{"compound": "O6Pb2RuTi", "space_group": "P4/mmm, tetragonal", "method": "DFT-PBE", "formation energy [eV/atom]": -1.6}
{"compound": "Nb3P5Ta2", "space_group": "R-3m, rhombohedral", "method": "r2SCAN+D3(BJ)-ATM", "remark": "doubtful", "density of states within about 0.2 eV of the Fermi level [states/eV per atom]": 0.654}
{"compound": "C5HfTa2V2", "space_group": "Immm, orthorhombic", "system": "+0.8% isotropic strain within the (010) plane", "method": "DFT-PBEsol", "volume [Å³/atom]": 11}
{"compound": "GaIn3P4", "space_group": "P-43m, cubic", "system": "-3.6% [110] uniaxial strain, lateral dimensions fixed", "method": "DFT-PBEsol", "energy relative to the unstrained cell [meV/atom]": 13.08, "uniaxial stress, positive in tension [GPa]": -4.897}
{"compound": "O8Si3Sn", "space_group": "C2, monoclinic", "method": "WC", "remark": "doubtful", "hole mass (harmonic mean over directions) [m_e]": 4.180}
{"compound": "Ba2O6RuTa", "space_group": "P4/mmm, tetragonal", "system": "uniaxial strain ∥ [100]: -3%", "method": "DFT-PBEsol", "remark": "doubtful", "volume [Å³/atom]": 13}
{"compound": "bcc indium", "system": "uniaxial strain ∥ [111]: +2%", "method": "DFT-PBE", "volume [Å³/atom]": 27, "measured": "unstrained In (I4/mmm): volume 26.14 Å³/atom (diffraction)"}
{"compound": "Ba2LaNbO6", "space_group": "C2/m, monoclinic", "method": "HSEsol", "computed band gap [eV]": 4.5}
{"compound": "Mn6IrNi", "space_group": "P-6m2", "method": "DFT-PBE", "volume [Å³/atom]": 11}
{"compound": "AsIn2N", "space_group": "P-4m2, tetragonal", "system": "-1% isotropic strain within the (001) plane", "method": "vdW-DF", "mean Fermi velocity [10⁵ m/s]": 2.895, "energy relative to the unstrained cell [meV/atom]": 1.301, "mean in-plane stress, positive in tension [GPa]": -0.790}
{"compound": "CoGa4La", "space_group": "Pmma, orthorhombic", "method": "DFT-PBE", "magnetic moment [μB/atom]": 0.0}
{"compound": "AuCu3Sn4", "space_group": "C2", "system": "-0.5% biaxial strain in the (001) plane", "method": "r2SCAN+rVV10", "density of states within about 0.4 eV of the Fermi level [states/eV per atom]": 0.314}
{"compound": "CuGe2O6Pb3", "space_group": "P4mm, tetragonal", "method": "DFT-PBE", "remark": "doubtful", "density of states within about 0.4 eV of the Fermi level [states/eV per atom]": 0.126, "spin polarisation near the Fermi level [%]": -3.22}
{"compound": "WRu3", "space_group": "Pm-3m", "method": "DFT-r2SCAN", "bulk modulus [GPa]": 326}
{"compound": "HfSnTe4", "space_group": "I-4", "system": "+2.4% biaxial strain in the (001) plane", "method": "CHGNet 0.3.0 (machine-learned potential)", "volume [Å³/atom]": 42}
{"compound": "ScBiMn2O6", "space_group": "R3", "method": "DFT-PBEsol", "lattice constant a [Å]": 5.333, "lattice constant c [Å]": 13.83, "density [g/cm³]": 6.725, "mean distance to the nearest neighbour [Å]": 2.020, "shortest distance from Sc to its first shell of neighbours [Å]": 2.112, "longest distance from Sc to its first shell of neighbours [Å]": 2.176}
{"compound": "sigma-AlTa2", "system": "uniaxial strain ∥ [110]: -0.5%", "method": "DFT-PBEsol", "lattice constant a [Å]": 9.834, "lattice constant c [Å]": 5.173, "density [g/cm³]": 12.91, "mean distance to the nearest neighbour [Å]": 2.639, "shortest distance from Ta to its first shell of neighbours [Å]": 2.567, "longest distance from Ta to its first shell of neighbours [Å]": 3.286, "measured": "unstrained AlTa2 (Nb2Al type, P42/mnm): a = 9.828, c = 5.232 Å; unstrained AlTa2 (P42/mnm): density 12.774 g/cm³ (X-ray)"}
{"compound": "Li2MnTa3O8", "space_group": "R3m", "system": "+1% uniaxial strain along [0001]", "method": "SevenNet-l3i5 (machine-learned potential)", "volume [Å³/atom]": 12}
{"compound": "GeO4Ti", "space_group": "P6_3mc, hexagonal", "method": "LDA+U", "energy relative to the P-6m2 order [meV/atom]": -17.67}
{"compound": "YAlO3 (yttrium orthoaluminate)", "space_group": "R-3c, rhombohedral", "system": "+2% isotropic strain within the (0001) plane", "method": "DFT-PBEsol", "volume [Å³/atom]": 10, "measured": "unstrained YAlO3 (P63/mmc): volume 12.34 Å³/atom (diffraction)"}
{"compound": "antiperovskite AlLa3N", "space_group": "Pm-3m, cubic", "system": "P = 1 GPa", "method": "DFT-PBE", "lattice constant a [Å]": 5.073, "density [g/cm³]": 5.822, "mean distance to the nearest neighbour [Å]": 2.747, "mean distance from the Al site to its 12 nearest neighbours [Å]": 3.587, "measured": "AlLa3N (cubic, Pm-3m) at ambient pressure: a = 5.07 Å (nitrogen-deficient)"}
{"compound": "AgAl", "space_group": "P6_3/mmc, hexagonal", "method": "DFT (LDA)", "volume [Å³/atom]": 16, "measured": "AgAl (R-3m): volume 17.18 Å³/atom (diffraction)"}
{"compound": "ZnO", "space_group": "F-43m", "system": "+2% biaxial strain in the (111) plane", "method": "GW (G0W0 from PBE)", "computed band gap [eV]": 1.5, "measured": "unstrained ZnO (zinc blende, F-43m): band gap 3.27 eV"}
{"compound": "Br2HMgNa", "space_group": "Pmmm, orthorhombic", "system": "P = 2 GPa", "method": "DFT-PBE", "volume [Å³/atom]": 21}
{"compound": "bcc sodium", "method": "TPSS", "remark": "doubtful: the cell isn't fully relaxed", "volume [Å³/atom]": 38, "measured": "volume 37.71 Å³/atom (5 K, diffraction)"}
{"compound": "hexagonal lanthana", "space_group": "P-3m1, trigonal", "system": "+1.5% isotropic strain within the (0001) plane", "method": "DFT (LDA)", "computed smallest direct gap [eV]": 3.840, "measured": "La2O3 (C-form, Ia-3): optical gap 5.6 eV (film, onset of strong absorption, UV absorption edge)"}
{"compound": "AlAs2Ga2Sb", "space_group": "Cm, monoclinic", "system": "+2% isotropic strain within the (001) plane", "method": "DFT-r2SCAN", "longest distance from Al to its first shell of neighbours [Å]": 2.674, "strain normal to the (001) plane [%]": -1.409}
{"compound": "Hf2NbO8Zr", "space_group": "Pmm2, orthorhombic", "method": "DFT-PBEsol", "remark": "doubtful", "density of states within about 0.4 eV of the Fermi level [states/eV per atom]": 0.255}
{"compound": "CdZnNbVO7", "space_group": "P1", "system": "-3% biaxial strain in the (001) plane", "method": "PBEsol0", "computed band gap [eV]": 5.2}
{"compound": "HfS4Zr", "space_group": "R-3m, rhombohedral", "system": "P = 6 GPa", "method": "DFT-PBEsol", "volume [Å³/atom]": 17}
{"compound": "LiRuN", "space_group": "P63mc", "system": "+2.4% biaxial strain in the (0001) plane, other dimensions held", "method": "DFT-PBEsol", "energy relative to the unstrained cell [meV/atom]": 20.54, "mean in-plane stress, positive in tension [GPa]": 10.72}
{"compound": "BaCaMgO8Si2Sr", "space_group": "P3m1, trigonal", "system": "uniaxial strain ∥ [0001]: +1.5%", "method": "PBE0@PBE", "computed smallest direct gap [eV]": 7.160}